Computed values

DFT-PBEsol predicts that TlInClBr in P4mm has a theoretical min. direct gap of 1.158 eV.

DFT (LDA) gives TaMoS3Se in P3m1 (remark: doubtful: it includes the strain energy of another functional's geometry) a heat of formation of -1.0 eV/atom.

PET-MAD-S 1.6 (machine-learned potential) gives Zr2SiAs in Pmn21 a wavenumber of the lowest-lying optical phonon at the Brillouin zone centre (negative if imaginary) of 71.98 cm-1.

PET-OMAD-S+D3(BJ) (machine-learned potential) predicts that antifluorite Li2Te in Fm-3m has a longitudinal sound velocity v_l (polycrystalline) of 3.907 km/s, a transverse wave speed c_T in a polycrystalline solid of 2.154 km/s and a Debye characteristic temperature from elastic data of 259.9 K.

As measured, Au (Fm-3m) has a C44 of 42 GPa (fcc), a Poisson's ratio of 0.44 (polycrystal, 295 K), a longitudinal speed of sound of 3240 m/s (293 K, hard drawn), a transverse speed of sound of 1.2 km/s (polycrystal, 295 K) and a Debye temperature of 165 K (low-temperature value). RPBE gives Au in Fm-3m an elastic tensor component C44 of 32.51 GPa, a polycrystalline Poisson's ratio ν (Hill average) of 0.422, a longitudinal sound velocity v_l (polycrystalline) of 2.902 km/s, a transverse wave speed c_T in a polycrystalline solid of 1.067 km/s and a Debye characteristic temperature from elastic data of 135.7 K.

HSE06@PBE gives InGa2P3 in Imm2 (+2% biaxial strain in the (001) plane, other dimensions held) a theoretical energy gap of 1.8 eV.

DFT-PBEsol gives ordered Cd0.25Zn0.75O in Amm2 (in the MgZn3O4 lattice) a hole effective mass m_h* harmonically averaged over directions of 0.223 m₀.

HSE06+D4 gives ordered Mg0.125Zn0.875O in Pm (-0.8% axial strain in the [010] direction) a theoretical energy gap of 2.7 eV.

PET-OMat-S (machine-learned potential) gives NiPd in P-6m2 a bulk modulus B of 179 GPa.

In the lab, unstrained InN (hexagonal, P63mc) shows a density of 6.88 g/cm³ (298 K). DFT-PBE predicts that B1 InN (biaxial ε_∥ = +0.75%, (001) plane) has a crystal density of 8.131 g/cc, an average nearest-neighbor distance of 2.339 Å, a shortest N–X distance (X in the first shell) of 2.339 Å, a maximum distance from N to its first-shell neighbors of 2.372 Å and a lattice strain Δd/d_0 of the (001) planes of -0.661 %.

DFT-HSE06 predicts that Si2CrMo2N5 in R3m (remark: not the ground state) has a theoretical energy gap of 0.0 eV.

MACE-MPA-0 (machine-learned potential) predicts that ordered HfS0.5Se1.5 in C2 has a cell volume per atom of 33 Å³ per atom.